DFT results

Formula  Symmetry  Method  Result  expt.
SnMo(PO4)2  C2/m  r²SCAN+U  maximum spin moment within an atomic sphere 1.10 μB  -
CoV₂O₆·2H₂O  Pnma  r²SCAN+U  maximum spin moment within an atomic sphere 2.61 μB; relative energy of the lowest-lying non-altermagnetic spin structure (lowest altermagnet taken as zero) -0.5 meV per magnetic atom  -
Sn₂NpRb₃Te₆  C2/m  r²SCAN+rVV10  maximum spin moment within an atomic sphere 3.32 μB  -
Cu₃P₂O₈  P2₁/c  r²SCAN+U  maximum spin moment within an atomic sphere 0.75 μB; mean spin splitting ⟨ΔEs⟩ of the filled bands (topmost 1 eV) 0.021 eV; average spin splitting within 1 eV above the conduction band minimum 0.014 eV; relative energy of the lowest-lying non-altermagnetic spin structure (lowest altermagnet taken as zero) 0.3 meV per magnetic atom  Cu3P2O8 (P-1): ordered moment 0.68 μB (for Cu)
FeLuB₄  Pbam  r2SCAN meta-GGA  maximum spin moment within an atomic sphere 1.42 μB; mean spin splitting ⟨ΔEs⟩ of the filled bands (topmost 1 eV) 0.045 eV; average spin splitting within 1 eV above the conduction band minimum 0.038 eV; relative energy of the lowest-lying non-altermagnetic spin structure (lowest altermagnet taken as zero) 2.6 meV per magnetic atom  -
IrMnLaGe₂  I4̄m2  r2SCAN meta-GGA  maximum spin moment within an atomic sphere 3.57 μB  -
SnFeF₄  P2₁/c  r²SCAN+U  maximum spin moment within an atomic sphere 3.44 μB; mean spin splitting ⟨ΔEs⟩ of the filled bands (topmost 1 eV) 0.024 eV; average spin splitting within 1 eV above the conduction band minimum 0.023 eV; relative energy of the lowest-lying non-altermagnetic spin structure (lowest altermagnet taken as zero) 0.0 meV per magnetic atom  -
RhMnAgCl₆  P3̄1c  r²SCAN+U  maximum spin moment within an atomic sphere 4.49 μB  -
TiIrO4  Pc  r2SCAN meta-GGA  maximum spin moment within an atomic sphere 0.42 μB; relative energy of the lowest-lying non-altermagnetic spin structure (lowest altermagnet taken as zero) -15 meV per magnetic atom  -
NiCoY₃  C2/m  r2SCAN meta-GGA  maximum spin moment within an atomic sphere 1.32 μB  -
Fe₃At₈  C2/m  r²SCAN+rVV10  maximum spin moment within an atomic sphere 3.60 μB  -
Rh₆CrTa  P4/mmm  r2SCAN meta-GGA  maximum spin moment within an atomic sphere 2.75 μB  -
Ga₅RhU  P4/mmm  r2SCAN meta-GGA  maximum spin moment within an atomic sphere 2.21 μB  -
Fe2TiO5  Cmc21  r²SCAN+U  maximum spin moment within an atomic sphere 3.89 μB; relative energy of the lowest-lying non-altermagnetic spin structure (lowest altermagnet taken as zero) -81 meV per magnetic atom  -
MoScMg₂O₆  P1  r²SCAN+U  maximum spin moment within an atomic sphere 0.50 μB  -
Zr3VPt12  P4/mmm  r2SCAN meta-GGA  maximum spin moment within an atomic sphere 1.79 μB  -
Zn₆AuFe  P4/mmm  r2SCAN meta-GGA  maximum spin moment within an atomic sphere 2.63 μB  -
CeRu2Al10  Cmcm  r2SCAN meta-GGA  maximum spin moment within an atomic sphere 0.80 μB  ordered moment 0.34 μB (YbFe2Al10 type, for Ce, antiferromagnetic ordered moment, neutron diffraction)
RuAgF₇  P2₁/c  r²SCAN+rVV10  maximum spin moment within an atomic sphere 1.54 μB; relative energy of the lowest-lying non-altermagnetic spin structure (lowest altermagnet taken as zero) -2.3 meV per magnetic atom  -
Ca3ZnMnO6  R-3c  r²SCAN+U  maximum spin moment within an atomic sphere 2.58 μB; mean spin splitting ⟨ΔEs⟩ of the filled bands (topmost 1 eV) 0.015 eV; average spin splitting within 1 eV above the conduction band minimum 0.005 eV; relative energy of the lowest-lying non-altermagnetic spin structure (lowest altermagnet taken as zero) 1.5 meV per magnetic atom  ordered moment 2.36 μB (for Mn, at 5 K, by neutron diffraction, on a powder)
TcTlLiF₆  P3̄1c  r2SCAN meta-GGA  maximum spin moment within an atomic sphere 1.74 μB  -
La3FeGaS7  P63  r2SCAN meta-GGA  maximum spin moment within an atomic sphere 3.36 μB; mean spin splitting ⟨ΔEs⟩ of the filled bands (topmost 1 eV) 0.012 eV; average spin splitting within 1 eV above the conduction band minimum 0.006 eV; relative energy of the lowest-lying non-altermagnetic spin structure (lowest altermagnet taken as zero) 0.1 meV per magnetic atom  -
K2Y2NpS6  C2/m  r²SCAN+rVV10  maximum spin moment within an atomic sphere 2.93 μB  -
Al₁₂NiCr  Amm2  r2SCAN meta-GGA  maximum spin moment within an atomic sphere 0.90 μB  -